Computed values

According to r2SCAN, neutral V_Ga in CuGaO6Sn2 [R3, rhombohedral] (simulation box of 40 atoms) (remark: doubtful: a missing or small moment may come from starting with too little spin, or none) has a density of states within about 0.4 eV of the Fermi energy of 0.502 states/eV per atom. At the PBEsol level, the (010) surface of Cd2SeTe [Cm] (8.9 Å film) shows an ionization potential of 5.5 eV. At the WC level, neutral Ti_Rh in PRhTi [P31m, trigonal] (supercell size: 27 atoms, reference: pure elements) (remark: doubtful: it includes the strain energy of another functional's geometry) shows a defect formation enthalpy ΔHf of 0.1 eV. According to r2SCAN, Pb substituting for Al (8-fold site) in HfNi4Al3 [R-3m] (1 in 12) has a lattice parameter a of 4.196 angstrom, a unit cell dimension c of 20.73 angstrom, an average of the 8 shortest interatomic distances from the doping site of 2.665 angstrom and a ΔV_atom/V_atom of 2.666 %. According to HSE06+D3, a sheet of CdBr2 [P63mc] (2 layers) has a theoretical Eg (direct) of 4.328 eV and a hole effective mass (harmonic mean over directions) of 1.083 m0. When bulk CdBr2 (R-3m) is measured, the optical gap is 4.96 eV (lowest exciton absorption band). At the r2SCAN level, In5GaN3PAs2 [Cm] shows a mean In NN distance of 2.242 angstrom and a mean Ga NN distance of 1.948 angstrom. According to r2SCAN+SOC, Pb_Hf in C3HfN3Nb5 [P3m1, trigonal] (1 in every 4 substituted) has a density of states within about 0.4 eV of the Fermi energy of 0.319 states/eV per atom. At the r2SCAN level, a (1 0 1)-oriented surface of Pd5Rh [P4/mmm, tetragonal] (slab thickness = 5.3 Å) shows an average nearest-neighbor distance of 2.625 angstrom, a distance between the top and bottom atomic planes of the slab of 4.537 angstrom and a minimum distance between any two atoms of 2.441 angstrom. At the HSE12s level, a sheet of RhTeBr [P21/m] (1 layer) shows a theoretical Eg (direct) of 1.707 eV. According to LDA, Mo_Sc (14-fold site) in Ge3Sc5 [Fmmm, orthorhombic] (1 in every 20 substituted) has a density of states within about 0.4 eV of the Fermi energy of 1.031 states/eV per atom. At the SevenNet-0 (machine-learned potential) level, neutral V_C (site 1 of 2) in C2Ge3 [I-4m2, tetragonal] (50-atom host supercell, Ge-rich regime) (remark: doubtful: it relaxed to a cell whose proportions differ from the given one's by over 8%) shows a defect formation enthalpy ΔHf of 1.7 eV. At the OFR2 level, InGaNb2O8 [P2] shows a volume of 11 Å³ per atom. At the MACE-MPA-0 (machine-learned potential) level, InPd2Zr3 [P4/mmm, tetragonal] shows a C44 of 46.45 GPa, a polycrystalline Poisson's ratio ν (Hill average) of 0.374, a longitudinal wave velocity of the polycrystalline aggregate of 4.249 km s⁻¹, a polycrystalline transverse sound velocity of 1.903 km s⁻¹ and an elastic Debye temperature θD of 236.6 K. According to r2SCAN, W substituting for Ta in LaLu2TaO7 [Cmcm] (1 in 4) (remark: doubtful) has a largest atomic spin magnetic moment of 0.520 μB. At the HISS level, a (1 1 0)-oriented surface of CoRu4Ta2Ti3 [P4mm, tetragonal] (slab thickness = 4.3 Å) shows a theoretical band gap of 0.0 eV. At the PBEsol level, the (0001) surface of CrAl3 [P63/mmc] (9.1 Å film) shows an average nearest-neighbor distance of 2.621 angstrom, a distance between the top and bottom atomic planes of the slab of 7.027 angstrom and a minimum distance between any two atoms of 2.549 angstrom.